First-principles data

* Cu2CoO5 (C2/c, monoclinic): DFT-r2SCAN K0 187 GPa
* Ni2Ge3O8 (C2/m, monoclinic): r2SCAN+U calculated energy gap 3.1 eV
* Cs3PrO3 (C2/m, monoclinic), (021)-oriented surface: DFT-r2SCAN surface energy σ 0.2 J m⁻²
* Zn3SeS2 (Cc, monoclinic), (010)-oriented surface: the study of adsorption in HSE06+D4 (starting from r2SCAN's structures) adsorption energy of hydrogen from HSE06 with the D4 dispersion correction 1.82 eV
* La2Fe2Si2C (C2/m, monoclinic): DFT-r2SCAN equilibrium crystal shape (ECS) elongation 1.03, degree of flatness of the equilibrium particle shape 1.65, surface area fraction of the dominant form on the equilibrium crystal shape 31 %, weighted surface energy γ̄ (Wulff shape) 1.23 J m⁻², energy of formation for a particle 5 nanometres in size -0.322 eV/atom, equilibrium morphology sphericity 0.89
* BeGeN2 (Pna21, orthorhombic), Cl_i center: the study of a defect (r2SCAN, against HSE06's band edges) mid-gap defect formation energy in the most favourable chemical-potential limit 9.86 eV, energy to form the interstitial from its elemental reservoir at a mid-gap Fermi level 8.14 eV
* MAB phase manganese aluminum boride: DFT-r2SCAN average volume per atom 10 A^3/atom [experiment: volume = 9.35 Å³/atom (diffraction)]
* K2Ta15O32 (R-3, rhombohedral): DFT-r2SCAN density ρ 8.72 g/cc, ΔE vs. competing phases -3 meV/atom, E_coh per atom 7.25 eV/atom, total DOS at the Fermi energy 0.18 per eV per atom
* ZrTi2 (P6/mmm, hexagonal), (11-22)-oriented surface: r2SCAN+rVV10 surface energy σ 2.2 J m⁻²
* Mg15Zn9Se16S8 (P1, triclinic), non-spin-polarized: r2SCANh density ρ 3.62 g/cc
* Hf14ZrMoO32 (P1, triclinic): DFT-r2SCAN average volume per atom 12 A^3/atom
* Cs3Mn2Cl8 (R-3m, rhombohedral): r2SCAN+U+rVV10 (remark: the magnetic order is undecided) magnetization M 0.7 μ_B/atom
* VMo3Sb4O4F36 (P1, triclinic): DFT-HSE06 calculated energy gap 3.1 eV
* Sc3Au2In3 (P-62m): DFT-r2SCAN shear modulus 44 GPa, elastic modulus 113 GPa
* PdTl2 (I4/mcm, tetragonal), (110)-oriented surface: DFT-r2SCAN r2SCAN molecular adsorption energy of H2O -0.24 eV
* half-Heusler MgAuSn, (100)-oriented surface: r2SCAN+rVV10 surface energy σ 1.2 J m⁻²
* K4Hf5O12 (P-3m1, trigonal), (11-22)-oriented surface: r2SCAN+rVV10 surface energy σ 1.3 J m⁻²
* BaAgScTe3 (Cmcm, orthorhombic): DFT-HSE06 calculated energy gap 1.1 eV
* W2Be (I4/mcm, tetragonal): DFT-r2SCAN average volume per atom 13 A^3/atom
* LaRuGeH (P4/nmm, tetragonal): DFT-r2SCAN shear modulus 55 GPa, elastic modulus 136 GPa
* LiSrN (P42/mmc, tetragonal): DFT-r2SCAN density ρ 3.34 g/cc, ΔE vs. competing phases -15 meV/atom, E_coh per atom 3.33 eV/atom
* Sc4ZrO (C2/m, monoclinic): r2SCAN+rVV10 magnetization M 0.0 μ_B/atom
* ZnC4H2O4·2H2O (Cc): r2SCAN+rVV10 formation energy from the elements -0.9 eV/atom
* InGaSe3 (P61, hexagonal): derived from a search for surface states (r2SCAN+rVV10) (remark: may differ on a face or cut of like energy) bulk bandgap retention at the surface with a semilocal functional 91 %